(110)-oriented SnGeSSe surface (space group Pmc2₁), thickness t = 5.8 Å
functional: PBE
remark: doubtful: it includes the strain energy of another functional's geometry
surface energy: 0.19 J/m²

millerite (NiS), (112̄0) face, thickness t = 14.1 Å
functional: SevenNet-l3i5 (machine-learned potential)
surface energy: 0.32 J/m²

AlB2-type TiB₂ (space group P6/mmm), substitutional Sc impurity at the Ti site, substitution level 1/8
functional: PBE
remark: doubtful: it includes the strain energy of another functional's geometry
substitution energy: 0.68 eV

(112̄0)-oriented ZnSiN₂ surface (space group P3m1), thickness t = 9.1 Å
functional: MACE-MPA-0 (machine-learned potential)
surface energy: 0.95 J/m²

B₅N₃As₂ (space group R3m)
functional: PBEsol
density of states within about 0.4 eV of the Fermi level: 0.084 states/eV per atom

(110)-oriented CoFe surface (space group Cmme), thickness t = 9.1 Å
functional: PW91
magnetic moment: 2.09 μB per atom

(010)-oriented ordered Hf₀.₅Zr₀.₅Si₂ surface (space group Amm2), thickness t = 7.4 Å
functional: PBE
density of states within about 0.2 eV of the Fermi level: 0.691 states/eV per atom

α-MoTe₂, isolated sheet, 1-layer
functional: LDA
cleavage energy: 0.25 J/m²

(110)-oriented Na₂Mg₂SbAs surface (space group Pmma), thickness t = 4.5 Å
functional: HSE06
computed band gap: 1.58 eV

(110)-oriented ordered PbS₀.₅Se₀.₅ surface (space group P4mm), thickness t = 12.3 Å
functional: LDA
electron affinity: 3.58 eV

ordered GeSe₀.₅S₀.₅, isolated sheet
functional: HSE06
computed band gap: 1.91 eV

(112̄0)-oriented Hf₂Zr₂N₃ surface (space group R3m), thickness t = 4.8 Å
functional: PBE
mean distance to the nearest neighbour: 2.107 Å
distance between the film's outermost nuclei: 3.182 Å
shortest distance between two atoms: 2.005 Å

SrMgF₄ (space group P4/mmm)
functional: HSE03
computed band gap: 7.68 eV

SrFePdGe2 (space group I-4m2), (100) surface, 4.2 Å film
functional: PBEsol
density of states within about 0.2 eV of the Fermi level: 0.841 states/eV per atom
spin polarisation near the Fermi level: -11.16 %
largest spin moment on one atom: 2.278 μB

ZnGeBr₆ (space group R3)
functional: PBE+D3(BJ)
remark: doubtful
hole mass (harmonic mean over directions): 1.151 m_e

TiRuGe₂O₈ (space group Imm2)
functional: SevenNet-0 (machine-learned potential)
bulk modulus: 199 GPa

CoNiFe₁₄N₄ (space group I4/mmm)
functional: PBE
density of states within about 0.4 eV of the Fermi level: 1.003 states/eV per atom
spin polarisation near the Fermi level: -48.89 %
largest spin moment on one atom: 2.967 μB
energy of mixing from CoFe7N2 and NiFe7N2 in the P4/mmm structure: 0.373 meV/atom

LiAuS (space group Fddd), neutral Au monovacancy, 24-atom simulation cell, with respect to the elemental phases
functional: PBE
formation energy: 1.16 eV

rock-salt PbSe (space group Fm-3m), (110) surface, 6.6 Å film
functional: WC
remark: doubtful: it includes the strain energy of another functional's geometry
surface energy: 0.60 J/m²

SrCaHfRuO₆ (space group I4̄)
functional: rSCAN
remark: doubtful: it includes the strain energy of another functional's geometry
energy of mixing from Sr2HfRuO6 and Ca2HfRuO6 in the I4/m structure: 5.669 meV/atom

PtNiGe (space group Pmmn)
functional: PBEsol
volume: 13.7 Å³ per atom

In₂AlSb₃ (space group I4̄m2), substitutional Te impurity at the Sb site (next to 4 In), substitution level 1/15
functional: r²SCAN
lattice constant a: 4.558 Å
lattice constant c: 19.46 Å
mean distance from the doped site to its 4 nearest neighbours: 2.937 Å
change in volume per atom: 1.642 %

PbBr₂ (space group P3̄m1), isolated sheet, 1-layer
functional: r²SCAN
electron affinity: 4.07 eV

Cd4ZnTe5 (space group Imm2), (100) surface, 6.9 Å film
functional: PET-MAD-S 1.6 (machine-learned potential)
surface energy: 0.32 J/m²

(010)-oriented In₄AlP₄Sb surface (space group Cm), thickness t = 8.4 Å
functional: PBE
electron affinity: 3.88 eV

(001)-oriented B20 MnSi surface, thickness t = 9.0 Å
functional: PBEsol
density of states within about 0.2 eV of the Fermi level: 0.572 states/eV per atom
spin polarisation near the Fermi level: -36.07 %
largest spin moment on one atom: 2.634 μB

Sb4S3Se3 (space group Pm), sheet, 1 layer
functional: HSE06+D3(BJ)
computed band gap: 1.57 eV
experiment: Sb4S3Se3 (alloy, Pnma): band gap 1.33 eV (nanostructure, optical absorption)

Co2CuAg (space group P-6m2)
functional: EAM (force field)
shear modulus (Hill average): 44.57 GPa
Young's modulus (Hill average): 121.0 GPa
elastic constant C11: 202.3 GPa
elastic constant C12: 124.3 GPa
elastic constant C13: 95.30 GPa
elastic constant C33: 240.3 GPa

SnGeSeTe (space group P2₁/m)
functional: rev-vdW-DF2
hole mass (harmonic mean over directions): 0.346 m_e

InAlS₃ (space group R3c), substitutional Sb impurity at the S site, substitution level 1/18
functional: PBE
substitution energy: 2.52 eV

GaAl2P2As (space group P3m1), (11-20) surface, 7.8 Å film
functional: PBEsol
electron affinity: 4.35 eV

(112̄0)-oriented AlB2-type CrB₂ surface, thickness t = 7.4 Å
functional: PBE
work function: 5.52 eV
experiment: CrB2 (P6/mmm): work function 3.18 eV